Compound & Symmetry & Case & expt. & Method & Result \\
\hline
V2SiO4 & Fd-3m & transition: Néel & - & HSE06 fit to orders & T_N^MF (HSE06, energy mapping) 678 K; Weiss temperature θ from exchange constants fitted to HSE06 spin-configuration energies -2095 K \\
zinc-blende boron monophosphide & F$\bar{4}$3m & - & band gap 2.0 eV (300 K) & HSE06 & calculated electronic band gap 1.96 eV \\